DFT results

CdS (P63/mmc) was studied in DFT-LDA (remark: doubtful: it includes the strain energy of another functional's geometry), where its relative energy vs. the wurtzite polymorph equals 119.9 meV per atom.
Experiment gives MgB2 (P6/mmm) a bulk modulus of 142.5 GPa (ceramic, resonant ultrasound spectroscopy). AlB2-type MgB₂ was studied in DFT (PBE), where its bulk modulus B equals 148 GPa.
Within PET-OMAD-S (machine-learned potential), orthorhombic ordered Mg₀.₅Zn₀.₅O (Pmn2₁, orthorhombic) (+1% biaxial strain in the (001) plane) is found to have a ΔE vs. the undeformed cell of 1.457 meV per atom and an avg. in-plane stress (+ = tension) of 1.896 GPa.
hexagonal TiMoN₂ (P-6m2, hexagonal) was studied in PET-MAD-S 1.6 (machine-learned potential), where its GH equals 172.2 GPa, its Young's modulus (Voigt–Reuss–Hill average) equals 416.4 GPa, its elastic modulus C11 equals 471.6 GPa, its elastic modulus C12 equals 158.0 GPa, its elastic modulus C13 equals 95.13 GPa and its elastic modulus C33 equals 508.3 GPa.
rhombohedral ordered Hg₀.₅Zn₀.₅S (R-3m, rhombohedral) was studied in DFT-LDA (remark: without LO-TO splitting), where its highest Γ-point phonon frequency equals 266 cm^-1.
orthorhombic Ni₂CoMn (Pmmm, orthorhombic) (-4.5% uniaxial strain along [001]) was studied in DFT (PBE), where its cell length a equals 2.501 Å, its lattice parameter b equals 3.644 Å, its lattice constant c equals 4.811 Å, its density equals 8.759 g cm⁻³, its mean distance to the closest neighbouring atom equals 2.385 Å and its shortest Co nearest-neighbour distance equals 2.406 Å.
Within SevenNet-l3i5 (machine-learned potential), trigonal Co₈NbW₂Ti (P3m1, trigonal) (remark: without LO-TO splitting) is found to have a highest Γ-point phonon frequency of 393 cm^-1.
In experiments on unstrained SiC (3C, F-43m), the density is 3.211 g/cm³. 3C-SiC (+1.5% biaxial strain in the (001) plane) was studied in DFT (PBEsol), where its density equals 3.155 g cm⁻³, its mean distance to the closest neighbouring atom equals 1.900 Å, its shortest Si nearest-neighbour distance equals 1.900 Å, its longest Si–neighbour distance in the first coordination sphere equals 1.900 Å and its strain component in the direction normal to (001) equals -1.077 %.
Within PET-MAD-S 1.6 (machine-learned potential), orthorhombic VTa₃O₁₀ (Amm2, orthorhombic) (+0.75% biaxial strain in the (100) plane) is found to have a ΔE vs. the undeformed cell of 1.328 meV per atom and an avg. in-plane stress (+ = tension) of 1.726 GPa.
trigonal ordered W₀.₅Mo₀.₅S₁.₅Se₀.₅ (P3m1, trigonal) (+0.8% biaxial strain in the (0001) plane) was studied in PBE+D3(BJ), where its strain component in the direction normal to (0001) equals -0.274 %.
Within DFT (PBEsol), trigonal SnSi₅C₆ (P3m1, trigonal) is found to have a bulk modulus B of 202 GPa.
CdCuS2 (R3m) was studied in PET-OMat-S (machine-learned potential), where its formation energy per atom equals -0.32 eV atom⁻¹.
Within r2SCAN meta-GGA, tetragonal WHfSe₅ (I4mm, tetragonal) is found to have a DOS within ~0.2 eV of EF of 0.548 states/eV per atom.
Within DFT (PBEsol), vacancy-ordered double perovskite Cs2PtBr6 (Fm-3m) is found to have an average volume per atom of 33.2 A^3/atom.
In2SeS (P-6m2) was studied in GW (G₀W₀@PBE), where its calculated lowest direct band-gap energy E_dir equals 1.137 eV.
Within DFT (PBE), double perovskite BiNaCs₂I₆ (remark: doubtful) is found to have a harmonic average of the effective mass of holes over crystal directions of 1.063 m0.
tetragonal VTaC₂ (P4/mmm, tetragonal) (on the lattice of TaVN2) was studied in r2SCAN meta-GGA, where its DOS within ~0.2 eV of EF equals 0.465 states/eV per atom and its mean Fermi velocity ⟨vF⟩ equals 5.594 10⁵ m/s.
trigonal Bi₂Cd₂Te₅ (P-3m1, trigonal) (+1.5% uniaxial strain along [1-100], other dimensions held) was studied in rev-vdW-DF2, where its ΔE vs. the undeformed cell equals 0.965 meV per atom and its axial stress under uniaxial loading (tensile positive) equals 0.705 GPa.
monoclinic MgNaBO₃ (C2/c, monoclinic) (-1% uniaxial strain along [100]) was studied in GLLB-SC (remark: doubtful), where its harmonic average of the effective mass of holes over crystal directions equals 1.825 m0.
Within r2SCAN meta-GGA, ScTi6Sn6 (P6/mmm) (remark: doubtful: it includes the strain energy of another functional's geometry) is found to have a formation energy per atom of -0.42 eV atom⁻¹.
Measurements on AlScO3 (Pnma) at ambient pressure find a volume of 9.30 Å³/atom (293 K, diffraction). rhombohedral AlScO₃ (R3c, rhombohedral) (at 6 GPa) was studied in AM05, where its average volume per atom equals 9.5 A^3/atom.
trigonal Ni₂PtFe (P3m1, trigonal) was studied in PW91, where its DOS within ~0.2 eV of EF equals 1.184 states/eV per atom, its mean Fermi velocity ⟨vF⟩ equals 2.614 10⁵ m/s, its spin polarization ratio near the Fermi energy equals -67.29 % and its largest local magnetic moment (spin contribution) equals 2.779 μ_B.
trigonal Zn₃S₂Se (P3m1, trigonal) (at 6 GPa) was studied in PW91, where its me* equals 0.16 m0.
Within PBE+U, monoclinic CoMg₃Ba₄F₁₆ (Cm, monoclinic) is found to have a cell length a of 18.98 Å, a lattice parameter b of 4.155 Å, a lattice constant c of 11.85 Å and a cell angle beta (conventional cell) of 128.5 degrees.